Computed values

GaInSb2 (Cm), atomic ordering with Cm symmetry by AM05 (remark: doubtful: it includes the strain energy of another functional's geometry) -> energy per atom referenced to the P1 atomic arrangement 6.005 meV/atom
Ca2As (Fm-3m) by PBE+D3(BJ) -> ρ 3.126 g/cm3, mean nearest-neighbour distance 2.991 Å, lattice parameter a 6.907 Å, average nearest-neighbor distance at the 6-coordinate As site 2.991 Å
Mo2WNbS8 (Pmm2) by rev-vdW-DF2 -> volume 18.1 Å³/atom
V2Nb3N5 (Amm2), (100) in-plane biaxial strain of +1% by PBE -> density of states N(E) averaged over approximately EF ± 0.2 eV 0.155 states/eV per atom
Ga3InO6 (Cm), -2% uniaxial strain parallel to [100] by PBE -> volume 11.8 Å³/atom
BiSbS2I2 (Pmn2_1), +1% uniaxial strain parallel to [100] by LDA -> strain energy per atom 0.393 meV/atom, stress along the uniaxial loading direction (positive for tension) 0.443 GPa
Ni3Si (Pm-3m) by WC -> lowest zone-center optical phonon frequency (negative if imaginary) 201.3 cm⁻¹
In2PAs (P-4m2), at 1 GPa by PBEsol -> calculated band gap Eg 0.00 eV
SnBi (Fm-3m), +1% uniaxial strain parallel to [110] by RPBE (remark: doubtful: the k-mesh, or the interpolation on it, may be too coarse) -> density of states N(E) averaged over approximately EF ± 0.2 eV 0.644 states/eV per atom, average electron speed at the Fermi level 12.29 10⁵ m/s
WSe3 (P4/nmm) by PBE (remark: doubtful: it relaxed to a cell whose proportions differ from the given one's by over 8%; without LO-TO splitting) -> highest Γ-point phonon frequency 332 cm⁻¹
Y3Sc2InN6 (Cm) by PBEsol -> electron band mass 0.33 mₑ
V2MgO5 (Cmcm) by PBE+U -> lattice parameter a 3.722 Å, length of lattice vector b 10.16 Å, lattice parameter c 11.22 Å [measured: a = 3.692 Å (X-ray diffraction, on the paper's own axes)]
NbTiC2 (R-3m), shear strain of +3.6% between the [1-100] and [11-20] directions by LAK -> density of states N(E) averaged over approximately EF ± 0.2 eV 0.295 states/eV per atom, average electron speed at the Fermi level 6.629 10⁵ m/s
BiLiTeO6 (Imma) by HSE06@PBE -> calculated band gap Eg 1.68 eV
Cu2LiNaSe2 (Immm), (001) in-plane biaxial strain of +2% by PBE -> calculated band gap Eg 0.93 eV
Ti2CaSrO6 (I-42m) by r²SCAN -> lattice parameter a 5.442 Å, lattice parameter c 7.842 Å, ρ 4.567 g/cm3, mean nearest-neighbour distance 2.069 Å, smallest first-neighbour distance of calcium 2.462 Å, longest center-to-vertex distance in the Ca coordination polyhedron 2.721 Å